Computed values

Within r²SCAN+rVV10, Pt7Te (space group I4/mmm) is found to have a calculated E_gap of 0.0 eV.
Within r²SCAN+rVV10, Ni1 Pr1 Sb1(210) (space group F-43m) (ISPIN = 1) is found to have a specific surface energy of 1.4 J/m2.
Hf1 O4 Sr2 (space group Pbam) was studied in HSE06, where its total magnetic moment per atom equals 0.0 μB/atom.
Hg1 In2 S2 Se4 Si1 (space group P-4) was studied in r²SCAN+rVV10, where its bulk modulus B_0 equals 30 GPa.
Within r2SCAN, O1 Sr1 (space group P63/mmc) is found to have a mass per unit volume of 5.03 g/cm^3, a decomposition energy (negative if stable) of 33 meV per atom and an atomization energy per atom of 5.26 eV per atom. Experimentally, O1 Sr1 (Fm-3m) has a density of 5.009 g/cm³ (298 K) and a cohesive energy of 239.8 kcal/mol (atomization energy per formula unit).
Au2 Ga1 Sc1 (space group Cmcm) was studied in r2SCAN, where its ΔH_f equals -0.7 eV per atom.
As5 Ge7 (space group C2/m) was studied in HSE06 with spin-orbit coupling, where its E_g (HSE06+SOC) equals 1.70 eV, its HSE06 spin splitting at the valence band maximum equals 0.000 meV, its HSE06 k-linear spin-splitting coefficient at the VBM equals 0.00 eV Å, its proportion of Rashba-type spin texture at the VB edge calculated with HSE06 equals 0.00 %, its CBM spin splitting (HSE06) equals 0.000 meV and its HSE06 k-linear spin-splitting coefficient at the CBM equals 0.00 eV Å.
Nb3 Ni2 Si1(013) (space group Imma) (ISPIN = 1) was studied in r2SCAN, where its specific surface energy equals 2.6 J/m2.
Bi2 O15 Zr6 (space group P21) was studied in r2SCAN, where its ⟨γ⟩_Wulff equals 0.66 J/m2, its Wulff area fraction of the main facet family equals 58 % and its particle flatness (Wulff model) equals 2.81.
Li3 Na1 Se3 Te1 Ti1 (space group P21) was studied in r²SCAN+rVV10, where its ΔH_f equals -1.2 eV per atom.
Within r²SCAN+rVV10, As2O5 (space group P41212) is found to have a ΔH_f of -1.3 eV per atom. In experiments on As2O5 (amorphous), the formation enthalpy is -925 kJ/mol (298.15 K).
Within r2SCAN, Fe5 Si2 Ti1 (space group R-3m) is found to have a max. atomic moment of 2.83 μB, a magnetization of 0.53 T, a Fermi-level spin polarization magnitude of 93 % and a min(E_non-FM) − E_FM of 4.7 meV per magnetic atom.
As1 Ga1 Te1 Zn1 (space group Pmn21) was studied in G0W0@r²SCAN (with r²SCAN's spin-orbit coupling added), where its minimum vertical band gap from one-shot GW with spin-orbit coupling equals 1.49 eV and its lowest direct bandgap relative to the fundamental bandgap (one-shot GW with spin-orbit interaction) equals 0.00 eV.
Ta4Pd (space group Fmmm) was studied in r2SCAN, where its bulk modulus B_0 equals 206 GPa.
Within r2SCAN, N2 Ta1 Y1(112) (space group Pnma) is found to have a vacuum work function of 3.6 eV.
Within r2SCAN, Ba24 La1 O25 (space group I4/m) is found to have a mass per unit volume of 6.04 g/cm^3, a decomposition energy (negative if stable) of -1 meV per atom, an atomization energy per atom of 5.26 eV per atom and a D(E_F) of 0.11 per eV per atom.
NaInTe2 (space group R-3m) was studied in r²SCAN+rVV10, where its bulk modulus B_0 equals 34 GPa.
Within r2SCAN, Al1 Ba4 Cu7 O6 Sc2 (space group I4/mmm) is found to have a ΔH_f of -1.8 eV per atom.
Al3 Ca1 Hf1 O12 Sc1 Y2 (space group Ibca) was studied in r2SCAN, where its G equals 88 GPa and its modulus of elasticity in tension equals 223 GPa.
NiAuIn3 (space group P3m1) was studied in r²SCAN+rVV10, where its bulk modulus B_0 equals 100 GPa.
Within r2SCAN, Ag4GaTa3O12 (space group R-3) is found to have a max. atomic moment of 0.32 μB, a magnetization of 0.10 T, a Fermi-level spin polarization magnitude of 100 % and a min(E_non-FM) − E_FM of 5 meV per magnetic atom.
Within r²SCAN+rVV10, In2 S3 (space group I41/amd) is found to have a cell volume per atom of 24 Å³/atom. Experimentally, it has a volume of 23.49 Å³/atom (293 K, diffraction).
Within r2SCAN, cubic Pt3Al is found to have a mass per unit volume of 17.28 g/cm^3, a decomposition energy (negative if stable) of 17 meV per atom, an atomization energy per atom of 5.88 eV per atom and a D(E_F) of 0.69 per eV per atom. In the lab, Pt3Al (phase not stated) shows a density of 17.453 g/cm³ (X-ray).
ZnBe2Te3 (space group Cc) was studied in r²SCAN+rVV10, where its ΔH_f equals -0.5 eV per atom.
Eu2MoO6 (space group C2/c) was studied in r2SCAN, where its bulk modulus B_0 equals 110 GPa.
Er6 I10 Ni1 (space group P-1) was studied in r²SCAN+rVV10, where its cell volume per atom equals 35 Å³/atom.
Ge1 Li6 Se8 Si2 Te2 Zn1 (space group P21) was studied in the study of doping limits (r²SCAN+rVV10, against HSE06's band edges), where its n-type Fermi-level limit below E_C equals 1.25 eV, its p-type dopability limit above the valence band edge equals 1.06 eV and its doping limit (lesser of n-type and p-type) equals 1.06 eV.
Within r2SCAN, the neutral silicon vacancy in C1 Si1 (space group Pbam) is found to have a total magnetic moment change ΔM upon vacancy formation of 0.00 μB.
rutile-type TaO2 was studied in r2SCAN, where its cell volume per atom equals 12 Å³/atom. Experiment gives TaO2 (I41/a) a volume of 11.31 Å³/atom (diffraction).
Within the study of adsorption in HSE06 (starting from r²SCAN's structures), orthorhombic Ag2CrO4(010) (slab: large) is found to have an OH adsorption energy (HSE06) of 1.93 eV.
Be1 Ru1 Si1 Zr1(110) (space group F-43m) was studied in PBEsol, where its vacuum work function equals 3.9 eV.
Within r2SCAN, a helium interstitial defect in Zr2AlN MAX phase is found to have an interstitial helium binding energy of -1.67 eV, an excess volume of the cell with one added He atom over the pristine cell of 4.5 Å^3 and a difference in total cell magnetic moment (with minus without one interstitial He atom) of 0.00 μB.